First-principles data

- Lu3Pt2AuIn3 (P-62m), no spin: DFT-r2SCAN formation energy -0.99 eV per atom
- KYPtSn (F-43m): DFT-r2SCAN formation energy -0.47 eV per atom
- KCr2RuO6 (C2221): DFT-r2SCAN atomic volume 14.4 Å³/atom
- Rb3Cu2Cl7 (Ccce): DFT-HSE06 calculated min. direct gap 2.68 eV, mass per unit volume 3.09 g cm⁻³
- La3Th2Te4I2 (R-3m): vdW-DF3-opt2 magnetization M 0.00 Bohr magnetons per atom
- LiCu2TaSe4 (P-42m): vdW-DF-cx atomic volume 24.2 Å³/atom
- K2ZrSiO5 (Cmcm): G0W0 with the Bethe-Salpeter equation (from r²SCAN) (remark: estimated for the indirect exciton, with the direct one at 5.22 eV) calculated E_g^opt (G0W0+BSE) 5.11 eV
- Sc6Fe14Co8Al (Fm-3m): DFT-r2SCAN magnetization M 1.55 Bohr magnetons per atom
- thulium trihydroxide (Tm(OH)3) (P1): r²SCAN, harmonic lowest Γ-point optical phonon frequency (r2SCAN, negative if imaginary) 96 cm-1, highest Γ-point phonon frequency without LO-TO splitting (r2SCAN) 3707 cm-1, lowest wavenumber of the cell-doubling phonons calculated with r2SCAN (negative if imaginary) 38 cm-1, frequency of the leading phonon instability in r²SCAN (negative, 0 if no mode is unstable) 0 cm-1, phonon cutoff frequency from r2SCAN 3714 cm-1, mean vibrational frequency from the r²SCAN functional 888 cm-1
- SmPtSb (P63mc): the Hubbard-I limit (on PBEsol, with multiplets scaled to measurement) position of the empty 4f level relative to E_F 1.19 eV, valency of the lanthanide ion within Hubbard-I 3
- HfVB4 (P6/mmm): DFT-r2SCAN atomic volume 8.8 Å³/atom
- V9As (R-3m): DFT-PBEsol formation energy -0.14 eV per atom
- InSb2Se4Br (C2/m): r²SCAN+rVV10 magnetization M 0.00 Bohr magnetons per atom
- Ba2CdSi2O7 (P-421m): DFT-r2SCAN formation energy -2.92 eV per atom
- Sc3TlB (Pm-3m), compare: mixture: PBEsol against the same mixture PBEsol energy relative to the mixture of competing phases 99 meV/atom
- GdCuAu (Pnma): DFT-r2SCAN bulk elastic modulus 95 GPa
- Rb2AgNiF6 (I4/mmm): r²SCAN+U atomic volume 15.1 Å³/atom
- Ba3CuO2F4 (P21/m): r²SCAN+rVV10 atomic volume 19.0 Å³/atom
- GdWB4 (Cmmm): DFT-PBE formation energy -0.57 eV per atom
- K2VO3 (Cmcm): r²SCAN+U formation energy -2.29 eV per atom
- BaRhSn (P63/mmc): DFT-r2SCAN atomic volume 29.8 Å³/atom
- nickel trialuminide (NiAl3) (Cmcm): DFT-r2SCAN formation energy -0.36 eV per atom; vs lab value: NiAl3 (orthorhombic, Pnma): formation enthalpy -36 kcal/mol, or -0.39 eV/atom (298 K)
- BaMn2GeAs (I4mm): DFT-r2SCAN mass per unit volume 5.75 g cm⁻³, ΔE vs. competing phases 36 meV/atom, cohesion energy 3.75 eV per atom, DOS at the Fermi level 0.18 per eV per atom
- potassium hexaiodotellurate(IV) (K2TeI6) (P21/c): r²SCAN+rVV10 formation energy -0.86 eV per atom
- Y4Co2Zn3 (P2/m): DFT-r2SCAN maximum on-site magnetic moment 1.25 μB, saturation magnetic polarisation J_s 0.08 T, absolute DOS spin polarization at E_F 3 %, energy of the lowest non-ferromagnetic order relative to the ferromagnetic state 8 meV per magnetic atom
- Hf2Os2Ir4B (P4/mmm), species: Cu Si: DFT-r2SCAN energy released on reaction with solid Cu 0 eV per Cu atom, first-stage gravimetric Cu uptake capacity 0.0 %, energy released on reacting with solid Si 1.34 eV per Si atom, first-stage gravimetric Si uptake capacity 0.8 %
- LaThTaO6 (Cc): DFT-r2SCAN magnetization M 0.00 Bohr magnetons per atom
- LaAg2 (Imma): DFT-PBE mass per unit volume 7.89 g cm⁻³, cohesion energy 3.40 eV per atom, DOS at the Fermi level 0.86 per eV per atom
- MnSO4·H2O (C2/c), transition: Néel: r²SCAN+U fit to orders mean-field Néel temperature T_N from energy mapping 23 K, Weiss constant from a fit to ordered spin states -25 K, magnon bandwidth from energy mapping 2 meV, spin-wave velocity v_sw from exchange constants fitted to different magnetic orders 1.2 km/s; vs lab value: Curie-Weiss temperature -26 K (powder, magnetic susceptibility)
- LiEuSb (Pnma): DFT-PBE magnetization M 2.33 Bohr magnetons per atom
- La4Zr3O12 (P1): DFT-PBE formation energy -3.42 eV per atom
- rock-salt TlCl (Fm-3m): r²SCAN+rVV10 shear modulus μ 7 GPa, tensile modulus 18 GPa; vs lab value: TlCl (CsCl type, Pm-3m): shear modulus 9.24 GPa (300 K, Hill average from single-crystal constants, ultrasonic pulse); TlCl (Pm-3m): Young's modulus 24 GPa